Computed values

double perovskite Sr₂AlTaO₆ (space group Fm3̄m, no. 225), gold at the tantalum position, 1 out of 4; HSE; theoretical widest gap near the Fermi level 3.272 eV; theoretical gap between filled and empty levels 3.272 eV
orthorhombic ordered In₀.₈₇₅Al₀.₁₂₅Sb (space group Amm2, no. 38), neutral interstitial aluminum, 32-atom host supercell; HSE; theoretical widest gap near the Fermi level 0.378 eV; theoretical gap between filled and empty levels 0.000 eV
hexagonal beryllium yttrium chromium sulfide (BeY₃CrS₇) (space group P6₃, no. 173), neutral copper interstitial, 24-atom host supercell; HSE (remark: not the ground state; doubtful: the moment doesn't fit the electron count, so bands are partly filled on this k-mesh); theoretical widest gap near the Fermi level 1.250 eV; theoretical gap between filled and empty levels 0.000 eV; net spin moment of the cell 6 μB; largest spin moment on one atom 2.974 μB
Ag2AlAsS4 (space group P1), Sn substituting for As, 1 in 4; HSE (remark: doubtful); theoretical widest gap near the Fermi level 0.558 eV
tetragonal ordered GaP₀.₈Sb₀.₂ (space group I4̄, no. 82), neutral oxygen interstitial, 30-atom host supercell; HSE; theoretical widest gap near the Fermi level 1.981 eV; theoretical gap between filled and empty levels 1.981 eV
orthorhombic Al₆As₅Sb (space group Pmm2, no. 25); HSE12; theoretical widest gap near the Fermi level 1.762 eV; theoretical gap between filled and empty levels 1.762 eV
MgPb3S4 (space group R-3m); HSE; theoretical widest gap near the Fermi level 0.807 eV; theoretical gap between filled and empty levels 0.807 eV
KBrF4 (space group I4/mcm), O substituting for F, 1 in 16; GW (G0W0@r2SCAN) (remark: doubtful); theoretical widest gap near the Fermi level 4.806 eV
NaAlSe2 (space group C2/m), neutral Se vacancy (4-fold site), 32-atom cell; DD-PBE0; theoretical widest gap near the Fermi level 3.748 eV; theoretical gap between filled and empty levels 3.748 eV
trigonal ZrSiC₂ (space group P3m1, no. 156), niobium at the zirconium position, 1 out of 9; HSE; theoretical widest gap near the Fermi level 1.258 eV; theoretical gap between filled and empty levels 0.000 eV
hexagonal LiF₂H (space group P6₃/mmc, no. 194), neutral hydrogen monovacancy, 32-atom host supercell; mTASK; theoretical widest gap near the Fermi level 10.13 eV; theoretical gap between filled and empty levels 3.005 eV
monoclinic rubidium iron oxide (Rb₃FeO₃) (space group C2/m, no. 12), magnesium at the iron position, 1 out of 6; DD-r2SCANH; theoretical widest gap near the Fermi level 2.643 eV; theoretical gap between filled and empty levels 2.643 eV; net spin moment of the cell 4 μB; largest spin moment on one atom 3.963 μB
cubic tungsten nitride (WN₂) (space group Fd3̄m, no. 227), niobium at the tungsten position, 1 out of 8; LDA; theoretical widest gap near the Fermi level 0.831 eV; theoretical gap between filled and empty levels 0.000 eV
monoclinic FeC₆N₆H₈O₂ (space group C2/m, no. 12); HISS (remark: doubtful); theoretical widest gap near the Fermi level 4.551 eV
orthorhombic KMnF₃ (space group Pnma, no. 62), iron at the manganese position, 1 out of 8; LC-ωPBE (remark: not the ground state); theoretical widest gap near the Fermi level 9.398 eV; theoretical gap between filled and empty levels 9.398 eV; net spin moment of the cell 39 μB; largest spin moment on one atom 4.457 μB
monoclinic potassium sodium thallium iodide (K₂NaTlI₄) (space group P2/m, no. 10); PBE0; theoretical widest gap near the Fermi level 4.801 eV; theoretical gap between filled and empty levels 4.801 eV
tetragonal Bi₂O₂Se (space group I4/mmm, no. 139), gadolinium at the bismuth position, 1 out of 10; RS-DDH; theoretical widest gap near the Fermi level 1.431 eV; theoretical gap between filled and empty levels 1.431 eV; net spin moment of the cell 7 μB; largest spin moment on one atom 6.935 μB
B1 ZnO, ruthenium at the zinc position, 1 out of 27; vdW-DF-cx; theoretical widest gap near the Fermi level 1.173 eV; theoretical gap between filled and empty levels 0.000 eV [experiment: undoped ZnO (P63mc): band gap 3.37 eV (300 K)]
Ag2Ga2SSe3 (space group C2); HSE; theoretical widest gap near the Fermi level 1.664 eV; theoretical gap between filled and empty levels 1.664 eV
2H delafossite CuAlO₂, tellurium at the copper position, 1 out of 8; HSE; theoretical widest gap near the Fermi level 1.647 eV; theoretical gap between filled and empty levels 0.000 eV
trigonal In₃GaP₃As (space group P3m1, no. 156), neutral arsenic monovacancy, 32-atom host supercell; HSE; theoretical widest gap near the Fermi level 0.376 eV; theoretical gap between filled and empty levels 0.000 eV
β-MgMoO₄ (space group C2/m, no. 12), titanium at the magnesium position (site 2 of 2), 1 out of 4; HSE; theoretical widest gap near the Fermi level 2.657 eV; theoretical gap between filled and empty levels 0.946 eV; net spin moment of the cell 2 μB; largest spin moment on one atom 0.821 μB [experiment: undoped MgMoO4 (C2/m): band gap 4.97 eV (single crystal, optical absorption edge)]
monoclinic ordered Cd₀.₅Hg₀.₅Te (space group P2₁/c, no. 14); LDA; theoretical widest gap near the Fermi level 0.651 eV; theoretical gap between filled and empty levels 0.651 eV
rhombohedral HgZnSeTe (space group R3m, no. 160); HSE; theoretical widest gap near the Fermi level 0.582 eV; theoretical gap between filled and empty levels 0.582 eV
monoclinic Mn₂SCl₂ (space group C2/m, no. 12), neutral manganese monovacancy, 30-atom host supercell; rVV10; theoretical widest gap near the Fermi level 0.205 eV; theoretical gap between filled and empty levels 0.202 eV
scheelite ScVO₄, lead at the vanadium position, x_Pb = 10%; HSE; theoretical widest gap near the Fermi level 3.507 eV; theoretical gap between filled and empty levels 0.282 eV; net spin moment of the cell 1 μB; largest spin moment on one atom 0.161 μB [experiment: undoped ScVO4 (I41/amd): optical gap 3.49 eV (77 K, lowest band of the luminescence excitation spectrum)]
orthorhombic sodium carbide (NaC) (space group Immm, no. 71), barium at the sodium position, 1 out of 16; GGA-PBEsol (remark: doubtful: the moment doesn't fit the electron count, so bands are partly filled on this k-mesh); theoretical widest gap near the Fermi level 2.944 eV; theoretical gap between filled and empty levels 0.000 eV
monoclinic Mo₄S₂Se₅Te (space group Pm, no. 6), vanadium at the molybdenum position (next to 2 S, 3 Se and 1 Te), 1 out of 16; HSE06+D3(BJ); theoretical widest gap near the Fermi level 0.837 eV; theoretical gap between filled and empty levels 0.000 eV
orthorhombic calcium lead tin oxide (CaPbSn₂O₆) (space group Amm2, no. 38), neutral interstitial oxygen, 30-atom host supercell; DD-r2SCANH; theoretical widest gap near the Fermi level 3.268 eV; theoretical gap between filled and empty levels 3.268 eV
hexagonal Ca₂NI (space group P6₃/mmc, no. 194), neutral calcium monovacancy, 32-atom host supercell; DSH; theoretical widest gap near the Fermi level 1.291 eV; theoretical gap between filled and empty levels 0.274 eV; net spin moment of the cell 2 μB; largest spin moment on one atom 0.659 μB
ZnSnPSb (space group I212121); HSE; theoretical widest gap near the Fermi level 0.505 eV; theoretical gap between filled and empty levels 0.505 eV
tetragonal Cd₂GeSe₄ (space group I4̄2m, no. 121), neutral selenium monovacancy, 35-atom host supercell; r²SCAN; theoretical widest gap near the Fermi level 1.787 eV; theoretical gap between filled and empty levels 1.787 eV